formula  space group  case  lab value  functional  remark  result
Ba3Hf2PbO9  P-3m1  -  -  GGA-PBEsol  -  bulk modulus B 152 GPa
elemental silicon-III  -  (001) in-plane biaxial strain of -0.8%  unstrained Si (Ia-3): volume = 18.26 Å³/atom (diffraction)  SCAN  -  cell volume per atom 18.0 Å³ per atom
Cu2CdSiSe4  Pmn21  +1% uniaxial strain along [010]  -  M08-SO  -  computed VBM–CBM gap 3.70 eV
CsKCd2Cl4Br2  I4/mmm  -  -  B3LYP  -  cell volume per atom 32.1 Å³ per atom
SrHfSb  I4/mmm  -  -  MACE-MPA-0 (machine-learned potential)  without LO-TO splitting  highest-frequency Γ mode without LO–TO splitting 136 cm⁻¹
MgGeSb2  I-42d  at 1.5 GPa  -  r²SCAN  -  min. optical phonon freq. at Γ (imag. as negative) 44.49 cm⁻¹
InSnF5  Immm  -  -  GGA-PBEsol  -  cell volume per atom 20.3 Å³ per atom
half-Heusler magnesium silver antimonide  -  -  MgAgSb (I-4c2): band gap = 0.16 eV (estimate from experiment)  r²SCAN  -  computed VBM–CBM gap 0.00 eV
Cu2SnO2  C2/c  -  -  HISS  -  computed VBM–CBM gap 2.03 eV
stibnite-type bismuth sulphide  -  (100) in-plane biaxial strain of +1.5%  unstrained Bi2S3 (orthorhombic, Pnma): band gap = 1.3 eV  HSE06+D3(BJ)  -  computed VBM–CBM gap 1.89 eV
HfSnS4  P-3m1  -  -  PET-OMAD-S+D3(BJ) (machine-learned potential)  -  formation energy per atom -1.15 eV per atom
Hg4STe3  R3m  -  -  HSE  -  formation energy per atom -0.24 eV per atom